{"formula": "Fe3Co2Ni7", "sg": "P-4m2", "case": "+1.2% biaxial strain in the (001) plane", "xc": "MEAM (force field)", "volume [Å³ per atom]": 11}
{"formula": "ScInN2", "sg": "P-6m2, hexagonal", "case": "uniaxial [0001] strain of +1.2%", "xc": "PBEsol", "remark": "without LO-TO splitting", "maximum zone-center phonon frequency (no LO-TO splitting) [1/cm]": 546}
{"formula": "W6Mo", "sg": "Fmmm, orthorhombic", "xc": "EAM (force field)", "remark": "without LO-TO splitting", "maximum zone-center phonon frequency (no LO-TO splitting) [1/cm]": 254}
{"formula": "ErVO4", "sg": "I-4m2", "xc": "PET-OMat-S (machine-learned potential)", "lowest optical-branch frequency at the BZ center (negative for an imaginary mode) [1/cm]": -452.7}
{"formula": "hcp Au", "sg": "P63/mmc", "xc": "PBE", "volume [Å³ per atom]": 18, "lab value": "volume 17.77 Å³/atom (diffraction)"}
{"formula": "LiAg3H4F8", "sg": "R-3m", "case": "at 6 GPa", "xc": "PBE0@PBE", "computed E_gap [eV]": 4.6}
{"formula": "hexagonal molybdenum monophosphide", "case": "+1.6% strain along [0001], no Poisson relaxation", "xc": "r2SCAN", "electronic density of states near the Fermi level (within about 0.2 eV) [states/eV per atom]": 0.376, "average Fermi velocity [10⁵ m/s]": 6.344, "strain energy [meV/atom]": 5.636, "applied uniaxial stress (σ > 0 for tension) [GPa]": 7.691}
{"formula": "SrCa2V2O8", "sg": "R-3m, rhombohedral", "xc": "PBE+U", "maximum local spin moment [μB]": 0.000}
{"formula": "NaLiTaNbO6", "sg": "R3, rhombohedral", "xc": "r2SCAN+rVV10", "conduction-band effective mass [m_e]": 1.24}
{"formula": "PdNi2", "sg": "C2/c, monoclinic", "case": "(010) in-plane biaxial strain of -1.6%", "xc": "EAM (force field)", "volume [Å³ per atom]": 12}
{"formula": "CrMoN2", "sg": "Cm, monoclinic", "xc": "LDA", "remark": "doubtful: it includes the strain energy of another functional's geometry", "E_form [eV atom⁻¹]": -0.9}
{"formula": "Ga2AlSb3", "sg": "I-4m2, tetragonal", "xc": "PBEsol", "Hill shear modulus [GPa]": 30.38, "Young's modulus (Voigt–Reuss–Hill average) [GPa]": 76.37, "second-order elastic constant C11 [GPa]": 98.17, "second-order elastic constant C12 [GPa]": 20.78, "second-order elastic constant C13 [GPa]": 38.27}